Simulation summary

NiCo₃Si₈ (Cmmm, orthorhombic), neutral Siᵢ defect, 24-atom cell by GGA-PBEsol => DOS near EF (about ±0.4 eV) 0.246 states/eV per atom
ordered Pb₃Sn₀.₅Ge₀.₅I₈, nanosheet by PBE+D3 => electron affinity χ 3.77 eV
MgGeTi₂O₆ (R3, rhombohedral) by WC => hole eff. mass (directional harmonic avg.) 6.843 m₀
ordered In₀.₈Al₀.₁Ga₀.₁As (Pm, monoclinic) by GGA-PBEsol => ΔHf -0.21 eV atom⁻¹
InAlO₃ (R3m, rhombohedral), neutral Inᵢ defect, 35-atom cell by RPBE (remark: doubtful) => total spin magnetic moment of the cell 0.982 μ_B
ordered PbS₀.₁₂₅Se₀.₃₇₅Te₀.₅ (C2/m, monoclinic), Bi_Te defect (site 2 of 2), 12.5% Bi by GGA-PBEsol => theoretical largest Eg near the Fermi energy 0.267 eV, theoretical E_LUMO − E_HOMO 0.000 eV
Hf2Ga (I4/mcm) by TPSS => DOS near EF (about ±0.4 eV) 0.914 states/eV per atom
GeSi7 (Cmm2) by HSE06@PBE => theoretical Eg 0.70 eV
ordered Ba₀.₂Sr₀.₈O (Immm, orthorhombic), neutral V_O defect (site 3 of 3), 30-atom cell by PBEsol+D3(BJ) (remark: doubtful: a missing or small moment may come from starting with too little spin, or none) => total spin magnetic moment of the cell 0.000 μ_B, largest single-site spin moment (m_max) 0.000 μ_B
NaFeAs (sodium iron arsenide) (P4/nmm, tetragonal) by GGA-PBEsol => unit-cell parameter a 3.871 angstrom, cell length c 6.865 angstrom; vs expt.: a = 3.947 Å (tetragonal 111-type)
Co₂PtCu (Pmmm, orthorhombic) by PET-OMat-S (machine-learned potential) => volume per atom 12.5 Å^3/atom
ordered W₀.₅Mo₀.₅GeSi, (100)-cut slab, about 8 Å thick (on the ordered crystal's own axes), with V for the outermost Ge by GGA-PBEsol => workfunction 4.05 eV